At the HSE06 hybrid DFT level, orthorhombic GaAl$_{2}$YN$_{4}$ (Pmm2) shows a mass density of 4.542 g cm⁻³, a mean NN distance of 1.958 angstrom, a lattice parameter along the a axis of 3.264 angstrom, a b of 6.652 angstrom, a lattice constant c of 4.522 angstrom and an avg. NN distance at the Al site (4 neighbors) of 1.927 angstrom. At the vdW-DF-C09 level, hexagonal ZnTi$_{4}$SiC$_{2}$ (P$\bar{6}$m2) shows a calculated band-gap energy of 0.00 eV. According to GAM, rhombohedral AlSc$_{2}$InSb$_{4}$ (R3m) has an atomic volume of 36.0 Å³/atom. According to DFT (PBEsol), SnNiSrGe2 (I4mm, #107) has a bulk resistivity at room temperature of 17.4 μΩ-cm. According to DFT (PBEsol), PbTe2 (I4/mcm) has a lowest zone-center optical phonon frequency (negative if imaginary) of -30.00 cm^-1. According to PET-OMAD-S (machine-learned potential), tetragonal AuCuVNb$_{2}$ (I4mm) has a max. Γ phonon freq. (computed cell) of 278.8 cm^-1 and an enthalpy of mixing ΔH$_{mix}$ from the I4/mmm end members Nb$_{2}$VAu$_{2}$ and Nb$_{2}$VCu$_{2}$ of -22.51 meV per atom. According to BLYP+D3, Mg2Hg2ZnSe5 (R3m) has a ΔE$_{f}$ of -0.89 eV atom⁻¹. According to r2SCAN meta-GGA, orthorhombic BiCa$_{2}$Sb$_{2}$ (Immm) (biaxial ε$_{∥}$ = -1.2%, (100) plane) (remark: without LO-TO splitting) has a highest phonon wavenumber at q = 0 (without LO–TO splitting) of 189 cm^-1. At the HSE06 hybrid DFT level, rhombohedral Pd$_{3}$Se$_{2}$ (R32) (at p = 10 GPa) shows an atomic volume of 17.3 Å³/atom. According to DFT (PBEsol), orthorhombic Mo$_{3}$NbTaAg (Cmm2) has a bulk resistivity at room temperature of 20.8 μΩ-cm. At the MS0 level, LuCuSi (P63mc) shows a ΔE$_{f}$ of -0.56 eV atom⁻¹. At the r2SCAN meta-GGA level, orthorhombic TeO$_{3}$ (tellurium trioxide) (Pnna) (remark: doubtful: two programs disagree under PBEsol) shows a ΔE$_{f}$ of -0.97 eV atom⁻¹. Experiment gives TeO3 (R-3c) a formation enthalpy of -348 kJ/mol (298 K). At the AM05 level, Sc6As2PS3 (C2/m) (remark: doubtful: it includes the strain energy of another functional's geometry) shows a ΔE$_{f}$ of -1.68 eV atom⁻¹. According to r2SCAN meta-GGA, monoclinic BaAl$_{2}$O$_{4}$ (barium monoaluminate) (C2) ([001] axis strained uniaxially by -2.4%) has a total (electronic + ionic) dielectric constant of 11.8. At the PET-OMat-S (machine-learned potential) level, monoclinic Fe$_{2}$As$_{2}$O$_{7}$ (C2/m) (remark: doubtful: it relaxed to a cell whose proportions differ from the given one's by over 8%) shows an arithmetic mean of the Voigt and Reuss shear moduli of 29.18 GPa, an isotropic Young's modulus in the Voigt–Reuss–Hill (VRH) scheme of 80.14 GPa, a Poisson's ratio ν$_{H}$ in the Hill approximation of 0.373, a polycrystalline longitudinal elastic wave velocity v$_{l}$ of 5.723 km s⁻¹, a shear sound speed (polycrystalline) of 2.575 km s⁻¹ and a θ$_{D}$^el of 369.5 K. At the r2SCAN meta-GGA level, B19 AuTi (biaxial ε$_{∥}$ = +1%, (001) plane) shows a mean Fermi velocity ⟨v$_{F}$⟩ of 3.661 10⁵ m/s, a spin polarization around the Fermi energy of 8.02 %, a highest spin moment of any atom of 1.012 Bohr magnetons, a strain energy of 2.344 meV per atom and an average of the two in-plane principal stresses (tension taken as positive) of 2.077 GPa. As measured, unstrained AuTi (orthorhombic Pmma) has an ordered moment of 0.15 μB (for Ti, neutron diffraction). At the SevenNet-0 (machine-learned potential) level, NbTa2 (Fd-3m) shows a ΔE$_{f}$ of 0.27 eV atom⁻¹. According to LAK, tetragonal GaRh$_{2}$CaSi (I4mm) (at p = 15 GPa) has an average DOS within approximately ±0.2 eV of the Fermi level of 0.386 states/eV per atom. At the r2SCAN meta-GGA level, monoclinic Ga$_{2}$Cu$_{2}$STe$_{3}$ (C2) (biaxially strained by +2% in the (001) plane, cell otherwise fixed) shows a strain energy of 8.331 meV per atom and an average of the two in-plane principal stresses (tension taken as positive) of 2.550 GPa. At the HISS level, Rh2Cu3 (I4/mmm) (at 8 GPa) (remark: doubtful: it relaxed to a cell whose proportions differ from the given one's by over 8%) shows an atomic volume of 12.4 Å³/atom. According to BEEF-vdW, triclinic ScYS$_{4}$ (P$\bar{1}$) has an enthalpy of mixing ΔH$_{mix}$ from the C2/m end members YS$_{2}$ and ScS$_{2}$ of 12.70 meV per atom. At the rVV10 level, monoclinic Hf$_{2}$Se$_{2}$TeS (Pm) shows an atomic volume of 26.9 Å³/atom. According to HSE06 hybrid DFT, cubic Nb$_{2}$WZr (Fm$\bar{3}$m) (same cell size and shape as ZrWMo$_{2}$) has an average DOS within approximately ±0.2 eV of the Fermi level of 1.025 states/eV per atom and a mean Fermi velocity ⟨v$_{F}$⟩ of 6.027 10⁵ m/s. At the HSE06 hybrid DFT level, ZrNbMoRu (F-43m) shows a lowest zone-center optical phonon frequency (negative if imaginary) of 188.8 cm^-1.